Computed values

AlRuLa2O6 (space group P4/mmm), pressurized to 4 GPa by PET-OMAD-S (machine-learned potential) → volume per atom 11.3 Å³/atom
elpasolite Cs2NaYF6 (space group Fm-3m) by PBE → volume per atom 19.4 Å³/atom
BiIn3Au8 (space group P-6m2) by vdW-DF-C09 → volume per atom 19.7 Å³/atom
olivine LiFeAsO4 (space group Pnma) by PBEsol (remark: not the ground state) → volume per atom 11.0 Å³/atom
ordered Mg0.5Zn0.5O (space group R-3m), R-3m chemical order, 38% hetero-pairs by PBE → volume per atom 9.9 Å³/atom
Zn2CdTe3 (space group Cm), Cm chemical order, 39% hetero-pairs by PBE → volume per atom 31.7 Å³/atom
TaSn2S6 (space group P-3m1), at 3 GPa by rev-vdW-DF2 → volume per atom 20.2 Å³/atom
CaCu5-type lanthanum pentanickel by RPBE → volume per atom 14.6 Å³/atom; vs measured: volume = 14.42 Å³/atom (diffraction)